DFT results

According to r2SCAN, magnesium-site bismuth (BiMg) (site 1 of 2) in Mg$_3$Zn$_2$O$_5$ in I4/mmm, No. 139 (sublattice concentration 1/15) has an a of 3.017 angstrom, a c of 21.88 angstrom, an average nearest-neighbor distance at the 6-coordinate dopant site of 2.314 angstrom and a volume change per atom of 5.081 %.

At the PBE level, CoCu in P$\bar{6}$m2, No. 187 shows an a of 2.494 angstrom, a c of 4.264 angstrom, a ρ of 8.857 g/cm^3, a nearest-neighbor distance averaged over all atoms of 2.494 angstrom and a minimum distance between any two atoms of 2.494 angstrom.

At the PBEsol level, Ca$_3$Ga$_8$ in C2/m, No. 12 shows an a of 5.986 angstrom, a lattice parameter b of 25.45 angstrom and a c of 4.180 angstrom.

At the PBEsol level, Ni$_2$ZnGa in P4/mmm, No. 123 shows an a of 2.858 angstrom, a c of 5.724 angstrom, a ρ of 8.970 g/cm^3, a nearest-neighbor distance averaged over all atoms of 2.466 angstrom and a minimum distance between any two atoms of 2.457 angstrom.

At the PBEsol level, GeSi$_5$C$_2$ in R3m, No. 160 shows an a of 3.310 angstrom, a c of 36.42 angstrom, a ρ of 3.417 g/cm^3, a nearest-neighbor distance averaged over all atoms of 2.073 angstrom and a minimum distance between any two atoms of 1.901 angstrom.

At the PBE level, Ga$_2$PSb in R3m, No. 160 shows an a of 4.146 angstrom, a c of 20.39 angstrom, a ρ of 4.795 g/cm^3, a nearest-neighbor distance averaged over all atoms of 2.465 angstrom and a minimum distance between any two atoms of 2.380 angstrom.

As measured, NaCoO2 (R-3m) has a = 2.886, c = 15.587 Å (O3-type layered, 300 K, hexagonal setting, synchrotron powder XRD). According to PBEsol, α-sodium cobalt oxide has an a of 2.890 angstrom and a c of 15.38 angstrom.

According to PBE, aluminum-site iron (FeAl) (site 1 of 3) in ZnAl$_6$ in R$\bar{3}$m, No. 166 (sublattice concentration 1/24) has an a of 2.840 angstrom, a c of 47.93 angstrom, an average nearest-neighbor distance at the 12-coordinate dopant site of 2.776 angstrom and a volume change per atom of -2.245 %.

At the PBE level, Ni substituting for Fe in BaFeF4 in Cmc21 (1 in 4) shows an a of 4.284 angstrom, a lattice parameter b of 14.99 angstrom, a c of 5.924 angstrom, an average nearest-neighbor distance at the 6-coordinate dopant site of 2.130 angstrom and a volume change per atom of -0.436 %.

At the PBEsol level, tungsten-site niobium (NbW) in WMo$_2$ in I4/mmm, No. 139 (sublattice concentration 1/9) shows an a of 3.139 angstrom, a c of 9.423 angstrom, an average nearest-neighbor distance at the 8-coordinate dopant site of 2.734 angstrom and a volume change per atom of 0.402 %.

At the PBEsol level, Cd$_3$ZnSe$_3$Te in P3m1, No. 156 shows an a of 4.300 angstrom and a c of 14.08 angstrom.

At the LDA level, Al substituting for Zn in Hg2ZnTe3 in Cm (1 in 5) shows an a of 7.730 angstrom, a lattice parameter b of 13.41 angstrom, a c of 4.434 angstrom, an average nearest-neighbor distance at the 4-coordinate dopant site of 2.636 angstrom and a volume change per atom of 1.062 %.

At the PBE level, AlBNP in P3m1 (under -1% of biaxial strain in the (0001) plane (on the ordered crystal's own axes)) shows an a of 3.141 angstrom and a c of 5.347 angstrom.

According to PBEsol, W$_2$MoSi$_6$ in C222, No. 21 has an a of 4.580 angstrom, a lattice parameter b of 7.941 angstrom, a c of 6.597 angstrom, a ρ of 8.751 g/cm^3, a nearest-neighbor distance averaged over all atoms of 2.557 angstrom and a minimum distance between any two atoms of 2.551 angstrom.

In the lab, Zr3Si (P42/n) shows a = 11.01, c = 5.45 Å (Ti3P type). At the r2SCAN level, Zr$_3$Si in P4$_2$/n, No. 86 shows an a of 11.03 angstrom, a c of 5.444 angstrom, a ρ of 6.058 g/cm^3, a nearest-neighbor distance averaged over all atoms of 2.769 angstrom and a minimum distance between any two atoms of 2.754 angstrom.

At the PBEsol level, Na5MgAg2O4 in C2 (far pair) shows an a of 7.972 angstrom, a lattice parameter b of 10.83 angstrom, a c of 8.080 angstrom and a closest separation of the Mg atom pair of 4.560 angstrom.

As measured, ZrSi (Pnma) has a = 6.968, b = 3.778, c = 5.291 Å (diffraction, on the paper's own axes) and a density of 5.65 g/cm³ (FeB type, x-ray). At the PBE level, α-ZrSi in Pnma shows an a of 7.009 angstrom, a lattice parameter b of 3.803 angstrom, a c of 5.318 angstrom, a ρ of 5.591 g/cm^3, a nearest-neighbor distance averaged over all atoms of 2.609 angstrom and a minimum distance between any two atoms of 2.479 angstrom.

According to PBE, La$_2$Co$_2$AlAs in P4mm, No. 99 has an a of 4.214 angstrom and a c of 7.114 angstrom.

According to PBEsol, titanium-site iron (FeTi) in SrCaTi$_2$O$_6$ in Cmcm, No. 63 (12.5% Fe-doped) has an a of 7.662 angstrom, a lattice parameter b of 7.702 angstrom, a c of 7.673 angstrom, an average nearest-neighbor distance at the 6-coordinate dopant site of 1.895 angstrom and a volume change per atom of -1.184 %.

At the PBE level, Sb replacing Te (SbTe) (site 2 of 2) in ordered CdS₀.₂₅Se₀.₂₅Te₀.₅ in R3m, rhombohedral (substituted fraction x = 1/8) shows an a of 4.460 angstrom, a c of 44.36 angstrom, an average nearest-neighbor distance at the 4-coordinate dopant site of 2.781 angstrom and a volume change per atom of -0.330 %.

According to r2SCAN, germanium-site arsenic (AsGe) in half-Heusler LiAlGe (sublattice concentration 1/16) has an a of 5.957 angstrom, an average nearest-neighbor distance at the 8-coordinate dopant site of 2.624 angstrom and a volume change per atom of -0.202 %.

At the PBEsol level, In$_2$GaP$_3$ in Imm2, No. 44 shows an a of 4.044 angstrom, a lattice parameter b of 12.15 angstrom, a c of 5.741 angstrom, a ρ of 4.619 g/cm^3, a nearest-neighbor distance averaged over all atoms of 2.420 angstrom and a minimum distance between any two atoms of 2.354 angstrom.

At the PBE level, nitrogen-site oxygen (ON) (site 2 of 2) in Ti$_4$CN$_3$ in R$\bar{3}$m, No. 166 (8.33% O-doped) shows an a of 3.023 angstrom, a c of 29.61 angstrom, an average nearest-neighbor distance at the 6-coordinate dopant site of 2.206 angstrom and a volume change per atom of 0.283 %.

At the PBEsol level, V substituting for Cd in CdHgSTe in P3m1 (under +0.8% of biaxial strain in the (0001) plane (on the ordered crystal's own axes), 11.1% V) shows an a of 4.408 angstrom, a c of 7.094 angstrom, an average nearest-neighbor distance at the 4-coordinate dopant site of 2.528 angstrom and a volume change per atom of -0.533 %.